| Crystal | Space group | Method | Remark | Result | measured |
|---|---|---|---|---|---|
| AlB2-type uranium diboride | - | vdW-DF-cx | - | magnetic moment 0.00 μB per atom | - |
| CoP$_{2}$ (cobalt diphosphide) | P2$_{1}$/c | r2SCAN+D3 | - | lattice constant a 5.490 Å; lattice constant b 5.496 Å; lattice constant c 5.559 Å; cell angle β 114.47 degrees | a = 5.55, b = 5.54, c = 5.61 Å (powder, on the paper's own axes) |
| filled skutterudite LaOs$_{4}$Sb$_{12}$ | - | HSE06 | - | volume 23.7 Å³ per atom | - |
| Li$_{2}$WO$_{4}$ (dilithium tungstate) | R$\bar{3}$ | PET-MAD (a learned potential that was trained on r2SCAN), at its own relaxed structure and not DFT's | - | formation energy -2.43 eV per atom | formation enthalpy = -1603.7 kJ/mol (hexagonal, 298 K) |
| L12 PdCu3 | Pm-3m | optB88-vdW | - | formation energy -0.11 eV per atom | - |
| NaCl-type cerium(III) nitride | - | HSE06+D3 | - | calculated band gap 0.00 eV | band gap = 0 eV (a metal, no gap) |
| T′-phase neodymium copper oxide | - | MS2 | 4f moments left out | spin moment of Cu 0.54 μB | ordered moment = 0.46 μB (for Cu, 80 K, neutron powder diffraction) |
| B2 ScAg | - | LDA | - | volume 18.6 Å³ per atom | volume = 19.86 Å³/atom (diffraction) |
| body-centered cubic vanadium metal | - | r²SCAN | - | bulk modulus 194 GPa | bulk modulus = 156 GPa (bcc) |
| EuSe$_{2}$ (europium diselenide) | I4/mcm | vdW-DF-cx | - | volume 24.7 Å³ per atom | - |
| mohite (dicopper tin trisulfide) | - | rVV10 | - | lattice constant a 6.744 Å; lattice constant b 11.680 Å; lattice constant c 6.775 Å; cell angle β 109.69 degrees | a = 6.653, b = 11.537, c = 6.665 Å (single crystal, single-crystal X-ray diffraction, on the paper's own axes) |
| wakefieldite (yttrium vanadate) | - | PBE0 | the highest of several in any direction | LO phonon at Γ 993 cm⁻¹ | - |
| Ba$_{2}$GaSe$_{4}$ | P2$_{1}$/c | r2SCAN+rVV10 | - | formation energy -1.69 eV per atom | - |
| β-MnS | F-43m | r2SCAN+rVV10 | - | volume 21.0 Å³ per atom | volume = 21.95 Å³/atom (diffraction) |
| SeO2 | P42/mbc | BEEF-vdW | - | volume 17.0 Å³ per atom | volume = 14.75 Å³/atom (286 K, diffraction) |
| cubic rubidium tetrahydridoborate | F$\bar{4}$3m | BLYP | - | elastic constant C33 21.9 GPa; elastic constant C44 5.1 GPa; elastic constant C66 5.1 GPa | - |